Simulation summary

r²SCAN+rVV10 gives TaWS2Se2 [P3m1] (+1.5% biaxial strain in the (0001) plane) a unit-cell parameter a of 3.361 Å, a lattice parameter c of 12.65 Å, a mass density of 7.878 g/cm3, an average nearest-neighbour interatomic distance of 2.490 Å, a min. W–1NN distance of 2.442 Å and a maximum first-shell bond length around tungsten of 2.552 Å.

PBE+D3(BJ) predicts that Sb2Te3 [R-3m] (-1% biaxial strain in the (0001) plane) has a volume of 31.2 Å^3/atom. Measurements on unstrained Sb2Te3 (R-3m) find a volume of 31.97 Å³/atom (302 K, diffraction).

LDA predicts that tetragonal MnLaYO<sub>4</sub> [I4mm] has a magnetic moment per atom of 0.54 μB/atom.

PBEsol predicts that tetragonal Y<sub>2</sub>Ti<sub>2</sub>O<sub>3</sub>S<sub>3</sub> [P-4m2] has a volume of 16.6 Å^3/atom.

PET-OMAD-S (machine-learned potential) predicts that cubic NiSi<sub>2</sub> [Fm-3m] (ε_[111] = +2%, uniaxial) has a volume of 13.2 Å^3/atom. In the lab, unstrained NiSi2 (Fm-3m) shows a volume of 13.17 Å³/atom (diffraction).

PBE predicts that orthorhombic GaAl<sub>2</sub>P<sub>2</sub>As [Imm2] has a volume of 21.7 Å^3/atom.

PET-OMAD-S (machine-learned potential) gives monoclinic LiScAs<sub>2</sub>O<sub>7</sub> [C2] (ε_[100] = -2.4%, uniaxial) a volume of 12.5 Å^3/atom.

LDA gives L10 IrNb a theoretical energy band gap of 0.00 eV. As measured, IrNb (phase not stated) has a band gap of 0 eV (a metal, no gap).

PBEsol gives tetragonal NaGe<sub>5</sub> [P-42<sub>1</sub>m] a N(E) within ~0.4 eV of E<sub>F</sub> of 0.200 states/eV per atom.

r2SCAN predicts that tetragonal BaSrZr<sub>2</sub>O<sub>6</sub> [P4/mmm] has a m<sub>e</sub>* of 0.49 m0.

PET-OMAD-S (machine-learned potential) gives rhombohedral Li<sub>4</sub>Au<sub>2</sub>GaPb [R3m] a volume of 16.2 Å^3/atom.

HSEsol gives orthorhombic Zr<sub>11</sub>VO<sub>24</sub> [Pmm2] (under biaxial strain of +3% in the (001) plane, other dimensions fixed) a theoretical energy band gap of 2.81 eV.

r2SCAN gives moissanite-6H (SiC) (P63mc starting geometry) a formation enthalpy of -0.36 eV atom⁻¹. In experiments on SiC (P63mc), the formation enthalpy is -65.2 kJ/mol, or -0.338 eV/atom (6H, 298 K).

PBEsol predicts that trigonal GaAlNP [P3m1] (ε_[0001] = +1%, uniaxial) has a strain energy per atom of 1.049 meV per atom and a uniaxial stress σ (positive in tension) of 2.274 GPa.

LAK gives rhombohedral CdInAlO<sub>4</sub> [R3m] (+1.5% equibiaxial strain in (0001)) a strain energy per atom of 3.641 meV per atom and an avg. in-plane stress (+ = tension) of 3.308 GPa.

PBEsol predicts that FeSe [P63/mmc] has a mass density of 7.637 g/cm3, an average nearest-neighbour interatomic distance of 2.458 Å, a unit-cell parameter a of 3.721 Å, a lattice parameter c of 4.889 Å and an average distance from the Fe site to its 8 nearest neighbors of 2.465 Å. In experiments on it, the density is 6.7 g/cm³ (hexagonal, 298 K) and a = 3.644 Å (NiAs type).

HSE06 gives a two-dimensional (2D) nanosheet of InSe (+4.8% equibiaxial in-plane strain) an electron affinity (EA) of 4.86 eV.

PET-OMat-S (machine-learned potential) predicts that trigonal Ag<sub>2</sub>CuClBr<sub>2</sub> [P3m1] (remark: without LO-TO splitting) has a highest phonon wavenumber at q = 0 (without LO–TO splitting) of 169 cm-1.

PBE predicts that cubic CoAl [P2<sub>1</sub>3] has a volume of 12.1 Å^3/atom.

HSE06 gives cubic Li<sub>4</sub>I<sub>3</sub>Cl [Pm-3m] a theoretical energy band gap of 5.36 eV.

PBE gives Ga3AlP3As [Cm] a direction-averaged hole mass m<sub>h</sub> (harmonic mean) of 0.191 m0.

EAM (force field) predicts that tetragonal Fe<sub>5</sub>Co<sub>4</sub>Pt<sub>2</sub>Ni<sub>3</sub> [P4mm] (ε_[001] = +3%, uniaxial) has a strain energy per atom of 2.470 meV per atom and a uniaxial stress σ (positive in tension) of 2.284 GPa.

PBEsol gives hexagonal BaAlGaO<sub>3</sub>H<sub>2</sub> [P-62c] a volume of 12.7 Å^3/atom.

MACE-MPA-0 (machine-learned potential) gives rhombohedral TaWCo<sub>3</sub>Cu [R3m] an elastic stiffness coefficient c<sub>44</sub> of 73.23 GPa.